Computed values

When CaCu2SiS4 (I-42m, tetragonal) is calculated with HISS, the calculated band gap is 3.47 eV. We ran rev-vdW-DF2 on half-Heusler TiPdGe and found that its calculated band gap is 0.71 eV. We ran RS-DDH on InS (Pnnm) (+1% biaxial strain in the (100) plane, other dimensions held) and found that its calculated band gap is 2.15 eV. When unstrained InS (Pnnm) is measured, the band gap is 1.9 eV (single crystal, 300 K, optical measurements). When RuRhPt4Al6 (I4/mmm) is calculated with HSE12, the calculated band gap is 0.00 eV. When Sb3O4I (P4/mmm) is calculated with HSE06, the calculated band gap is 1.51 eV. We ran HSE06 on Cd3GeI8 (R-3m, rhombohedral) and found that its calculated band gap is 2.46 eV. When Nb4RuAlC2 (P-6m2, hexagonal) is calculated with HSE12s, the calculated band gap is 0.00 eV. When CsAgMgTe2 (I-4m2) (+1.5% uniaxial strain along [100]) is calculated with B3LYP, the calculated band gap is 2.87 eV. When GaB4P4Sb (Imm2, orthorhombic) is calculated with HISS (remark: doubtful), the calculated band gap is 0.67 eV. When TaNb2N5 (Cmc21, orthorhombic) is calculated with HSE06, the calculated band gap is 1.93 eV. When TlAuI2 (C2/m, monoclinic) (+0.5% uniaxial strain along [001]) is calculated with mBJ, the calculated band gap is 2.48 eV. We ran HSE06 on BaMgC4 (Cmmm, orthorhombic) and found that its calculated band gap is 3.14 eV. When FeB2 (P63/mmc, hexagonal) is calculated with HSEsol, the calculated band gap is 0.00 eV. We ran r2SCAN on Sn3Si2Ge (Cm, monoclinic) and found that its calculated band gap is 0.45 eV. We ran r2SCAN+rVV10 on Pt5Tl (Cmmm, orthorhombic) and found that its calculated band gap is 0.00 eV. When ordered Mg0.5Zn0.5S0.5Se0.5 (P-4m2, tetragonal) (+1% biaxial strain in the (001) plane) is calculated with r2SCAN0, the calculated band gap is 4.23 eV. When ordered In0.25Ga0.75N (R3m, rhombohedral) (+0.75% shear strain between [1-100] and [11-20]) is calculated with HLE17, the calculated band gap is 1.03 eV. As measured, In0.25Ga0.75N (alloy, P63mc) has a band gap of 2.55 eV (film, 105 nm, 295 K, optical transmission). When LiAgGa2Te4 (I-4) (+3.6% uniaxial strain along [110], other dimensions held) is calculated with r2SCAN+D4, the calculated band gap is 1.40 eV. We ran AM05 on TiTaAl2 (P2/m) and found that its calculated band gap is 0.00 eV. When Al7NAs6 (R3, rhombohedral) is calculated with GW (G₀W₀@r2SCAN), the calculated band gap is 2.09 eV. When CdHg2S3 (Cmc21) is calculated with HSEsol, the calculated band gap is 0.91 eV. When K2Cd2OSe2 (C2/m, monoclinic) is calculated with WC, the calculated band gap is 1.23 eV. We ran HISS on inverse Heusler Mn2RuSn (F-43m, cubic) (-1.5% biaxial strain in the (111) plane) and found that its calculated band gap is 0.00 eV. We ran non-SCC DFTB (tight binding) on wurtzite BN (-4.5% uniaxial strain along [11-20], other dimensions held) and found that its calculated band gap is 8.40 eV. Experimentally, unstrained BN (hexagonal, P63/mmc) has a band gap of 6.5 eV (approximate value).